Calculated properties

Calculations on the neutral hydrogen interstitial (H_i) in Ta2ZrC3 (P-3m1) (36-atom host supercell) with AM05 yield a density of states N(E) averaged over approximately EF ± 0.4 eV of 0.279 states/eV per atom.

Calculations on a wurtzite aluminum monophosphide(11-20) slab (5.8 Å slab) with DFT (PBEsol) yield an avg. NN distance rNN of 2.332 Å, a film thickness (nucleus to nucleus) of 4.215 Å and a shortest interatomic contact of 2.306 Å.

Calculations on the (001) surface of IrPd2NiGe2 (P-4m2) (12.9 Å film) with SevenNet-0 (machine-learned potential) yield a γ_surf of 1.0 J/m^2.

With DFT-LDA, we obtain for a Pt5PdGe3(010) slab (Amm2) (5.9 Å slab) (remark: doubtful: it includes the strain energy of another functional's geometry) a γ_surf of 1.9 J/m^2.

In the lab, NiZr (Cmcm) shows a formation enthalpy of -0.503 eV/atom (powder, calorimetry). Calculations on CrB-type NiZr with r2SCAN meta-GGA (remark: doubtful: it includes the strain energy of another functional's geometry) yield a formation energy from the elements of -0.5 eV atom⁻¹.

With PBE+D3(BJ), we obtain for Sb4S3Se3 (P2/m) an a of 6.809 Å, a unit-cell parameter b of 3.945 Å, a lattice parameter c of 9.563 Å, a density of 5.302 g/cm3, an avg. NN distance rNN of 2.726 Å and an angle β between the conventional lattice vectors a and c of 90.91 degrees.

Calculations on an InScY2N4(100) slab (I-4m2) (9.6 Å slab) with DFT-LDA yield a VBM depth below vacuum of 4.0 eV.

With DFT (PBEsol), we obtain for a neutral iridium-on-rhenium antisite defect (Ir_Re) (site 1 of 2) in IrRe3 (I4/mmm) (32-atom host supercell) a density of states N(E) averaged over approximately EF ± 0.4 eV of 0.777 states/eV per atom.

With HSE03, we obtain for an InB3P2Sb2(11-20) slab (R3m) (9.3 Å slab) an EA of 4.2 eV.

With r2SCAN+D4, we obtain for the (11-20) surface of Al2PAs (R3m) (5.9 Å film) (remark: doubtful: it includes the strain energy of another functional's geometry) a γ_surf of 1.1 J/m^2.

When HgTe (F-43m) is measured, the ionisation energy is 5.5 eV (photoelectric threshold). With PW91, we obtain for the (110) surface of HgTe (F-43m) (6.9 Å film) a VBM depth below vacuum of 4.8 eV.

In experiments on ZnSO4 (Pnma), the volume is 11.55 Å³/atom (diffraction). Calculations on zinc(II) sulfate (I-4) with SevenNet-l3i5 (machine-learned potential) yield an average volume per atom of 16 Å³/atom.